Volume, by material and method

fluorite-type SmH2
- calculated, PBEsol: 13.5 Å³/atom
- calculated, MACE-MPA-0 (machine-learned potential): 12.99 Å³/atom
- calculated, r2SCAN: 12.92 Å³/atom
- measured: 12.95 Å³/atom (diffraction)

MnC4H2N8·6H2O (P-1)
- calculated, r²SCAN+rVV10: 9.34 Å³/atom
- measured: 9.39 Å³/atom (293 K, diffraction)

Cs2TeOF4 (Cmcm)
- calculated, r²SCAN+rVV10: 20.95 Å³/atom
- calculated, PBE: 24.14 Å³/atom
- calculated, r2SCAN: 21.89 Å³/atom
- measured: 21.96 Å³/atom (diffraction)

CsRe6Se8I3 (P21/c)
- calculated, r²SCAN+rVV10: 28.33 Å³/atom
- measured: 28.14 Å³/atom (diffraction)

LiInW2O8 (C2/c)
- calculated, r2SCAN: 11.53 Å³/atom
- calculated, PET-OMat-S (machine-learned potential): 12.13 Å³/atom
- calculated, PBEsol: 11.54 Å³/atom
- calculated, HSE06: 11.62 Å³/atom
- calculated, r²SCANh: 11.38 Å³/atom
- measured: 11.47 Å³/atom (293 K, diffraction)

pre-perovskite PbTiO3 (I4/m)
- calculated, SevenNet-l3i5 (machine-learned potential): 15.37 Å³/atom
- calculated, r2SCAN: 14.71 Å³/atom
- calculated, MACE-MPA-0 (machine-learned potential): 15.41 Å³/atom
- calculated, LDA: 13.91 Å³/atom
- calculated, PBE: 15.29 Å³/atom
- measured: 14.65 Å³/atom (293 K, diffraction)

LiCo2Ge (Fm-3m)
- calculated, r2SCAN: 10.77 Å³/atom
- calculated, WC: 10.73 Å³/atom
- calculated, PBEsol: 10.54 Å³/atom
- calculated, HSE06: 10.48 Å³/atom
- calculated, LDA: 10.16 Å³/atom
- measured: 11.41 Å³/atom (diffraction)

AuTl2 (I4/mcm)
- calculated, PBEsol: 24.27 Å³/atom
- calculated, SevenNet-0 (machine-learned potential): 26.83 Å³/atom
- calculated, PBE: 26.49 Å³/atom
- calculated, PET-OMAD-S (machine-learned potential): 24.28 Å³/atom
- calculated, r2SCAN: 25.59 Å³/atom
- measured: 24.60 Å³/atom (diffraction)

antifluorite Na2O
- calculated, r2SCAN: 13.85 Å³/atom
- calculated, LDA: 13.26 Å³/atom
- calculated, HSE06: 13.93 Å³/atom
- calculated, rSCAN: 13.89 Å³/atom
- calculated, PBEsol: 14.09 Å³/atom
- measured: 14.25 Å³/atom (diffraction)

C2H8Cl2MnN4O2 (Iba2)
- calculated, r²SCAN+rVV10: 10.54 Å³/atom
- measured: 11.13 Å³/atom (295 K, diffraction)

Zn2MoO4(TeO3) (P21)
- calculated, PBE0: 14.57 Å³/atom
- calculated, PBEsol: 14.12 Å³/atom
- calculated, r2SCAN: 14.18 Å³/atom
- calculated, LDA: 13.25 Å³/atom
- calculated, revTPSS: 14.39 Å³/atom
- measured: 14.14 Å³/atom (293 K, diffraction)

Tl2O (R-3m)
- calculated, PBEsol: 22.39 Å³/atom
- calculated, HSE06: 24.09 Å³/atom
- calculated, rVV10: 23.88 Å³/atom
- calculated, LDA: 21.54 Å³/atom
- calculated, PBE0: 24.05 Å³/atom
- measured: 22.51 Å³/atom (diffraction)